Calculated properties

At the r²SCAN+D3(BJ) level, C6H7NO3 (#11) shows a V/N of 9 Å^3/atom. Measurements on it find a volume of 9.54 Å³/atom (200 K, diffraction).

At the r²SCAN+rVV10 level, W2Ti2S5Se3 (P3m1) shows an enthalpy of formation of -1.0 eV per atom.

At the HISS level, Ba2IrO6 (Fm-3m) (+3% biaxial strain in the (110) plane) (remark: doubtful: the cell isn't fully relaxed) shows a calculated band gap of 0.0 eV.

According to DFT-r2SCAN, Y3RuTl3Ge2 (#189) has an enthalpy of formation of -0.5 eV per atom.

According to revTPSS, K2MoOCl5 (I4mm) has a largest on-site spin moment of 0.846 μ_B.

At the DFT-PBEsol level, Cu2CaSiTe4 (#121) shows a V/N of 29 Å^3/atom.

At the MACE-MPA-0 (machine-learned potential) level, GaAl3N2P2 (#156) shows a GH of 43.27 GPa, a Hill Young's modulus EH of 113.3 GPa, a C11 of 146.4 GPa, a C12 of 65.73 GPa, a C13 of 66.80 GPa and a C33 of 209.9 GPa.

At the DFT-PBEsol level, PtCo4Ni3 (#25) (biaxially strained by +1% in the (010) plane) shows a distance from Pt to its farthest first-shell neighbor of 2.619 Å and an out-of-plane strain normal to (010) of -1.230 %.

According to DFT-r2SCAN, Ta4Nb4Mo (I4/mmm) has a density of states N(E) averaged over approximately EF ± 0.2 eV of 1.160 states/eV per atom.

At the DFT (LDA) level, Cs2Sb2TeSe3 (P1) (remark: doubtful: it includes the strain energy of another functional's geometry) shows an enthalpy of formation of -0.6 eV per atom.

At the PBEsol+SOC level, Au2RuBr6 (#148) shows a calculated band gap of 0.0 eV.

According to DFT-PBEsol, Ni2CuIn5 (Imm2) (at 8 GPa) has a V/N of 18 Å^3/atom.

At the DFT-r2SCAN level, WCrNi (Imma) shows a ρ of 13.17 g cm⁻³, a mean nearest-neighbor separation of 2.460 Å, a unit-cell parameter a of 4.567 Å, a unit-cell parameter b of 4.764 Å, a lattice constant c of 6.827 Å and a mean bond length between the Ni site and its 6 nearest neighbours of 2.377 Å.

At the DFT-r2SCAN level, Cr2Ni3Ir3 (#69) shows a total magnetic moment per atom of 0.4 μ_B/atom.

According to MACE-MPA-0 (machine-learned potential), Fe14CoNi (#139) (biaxially strained by +2% in the (001) plane) has an E_strain of 7.522 meV atom⁻¹ and a ⟨σ∥⟩ (tension positive) of 5.059 GPa.

At the SCAN level, P3-type NaVS2 (remark: not the ground state) shows a largest on-site spin moment of 1.850 μ_B.

At the rev-vdW-DF2 level, ZrNbSiGe (#47) shows a density of states N(E) averaged over approximately EF ± 0.2 eV of 0.570 states/eV per atom and an average vF of 5.313 10⁵ m/s.

According to DFT-PBEsol, Sr2CaCoS6 (#14) has an enthalpy of formation of -1.3 eV per atom.

At the DFT-PBEsol level, Cr6O (#162) shows a V/N of 11 Å^3/atom.

At the DFT-HSE06 level, KTlBr2 (R-3m) (on the lattice of KTlI2) shows a C33 of 12.61 GPa, a C44 of 3.76 GPa, a Voigt-Reuss-Hill Poisson ratio ν_VRH of 0.194, a longitudinal acoustic velocity (polycrystalline average) of 1.727 km/s, a S-wave velocity of the polycrystalline material of 1.064 km/s and a θD from the mean sound velocity of 97.92 K.

According to DFT-PBEsol, InAl5P2As4 (#156) (biaxially strained by -0.5% in the (0001) plane) has an electron effective mass of 0.34 m_0.

At the HSE06+D3 level, Mg3Sn2ZnO6 (#99) shows a calculated minimum direct band gap of 2.936 eV.

According to GFN1-xTB (tight binding), SnGe2Si13 (#111) has a V/N of 23 Å^3/atom.

At the DFT-PBEsol level, W2FeB2 (P4/mbm) shows a V/N of 10 Å^3/atom.